{"compound": "rhombohedral Mg4PdPtCu6", "space_group": "R-3m", "system": "1/1 superlattice", "method": "GGA-PBEsol", "average volume per atom [A^3/atom]": 14.5}
{"compound": "trigonal BaSrAt4", "space_group": "P-3m1", "system": "1/1 superlattice", "method": "HSE06+D3", "average volume per atom [A^3/atom]": 53.0}
{"compound": "rhombohedral TaSeS", "space_group": "R-3m", "system": "4/4 superlattice", "method": "r²SCAN+D3(BJ)", "average volume per atom [A^3/atom]": 21.1}
{"compound": "trigonal CVMo", "space_group": "P3m1", "system": "3/3 superlattice", "method": "r²SCAN", "average volume per atom [A^3/atom]": 11.7}
{"compound": "orthorhombic CsAuSe", "space_group": "Cmcm", "method": "GGA-PBEsol", "average volume per atom [A^3/atom]": 35.5, "experiment": "volume 35.34 Å³/atom (diffraction)"}
{"compound": "orthorhombic CdTiAlGa", "space_group": "Pmmm", "system": "3/3 superlattice", "method": "MACE-MPA-0 (machine-learned potential)", "average volume per atom [A^3/atom]": 16.9}
{"compound": "tetragonal AuCu2S2", "space_group": "I4/mmm", "method": "r²SCAN", "average volume per atom [A^3/atom]": 17.1}
{"compound": "UCo2Ni2Sn", "space_group": "Imm2", "system": "1 + 1 superlattice", "method": "PET-OMat-S (machine-learned potential)", "average volume per atom [A^3/atom]": 14.2}
{"compound": "orthorhombic Sn2Ge2SPoTe2", "space_group": "Fmm2", "system": "1/1 superlattice", "method": "r²SCAN", "average volume per atom [A^3/atom]": 29.9}
{"compound": "Eu2Li2Te2HF", "space_group": "P-4m2", "system": "1 + 1 superlattice", "method": "SevenNet-0 (machine-learned potential)", "average volume per atom [A^3/atom]": 21.2}
{"compound": "MoSi2-type Au2Al", "space_group": "I4/mmm", "method": "vdW-DF-cx", "average volume per atom [A^3/atom]": 16.3}
{"compound": "tetragonal CaRhSi", "space_group": "P4/nmm", "method": "LAK", "average volume per atom [A^3/atom]": 19.9}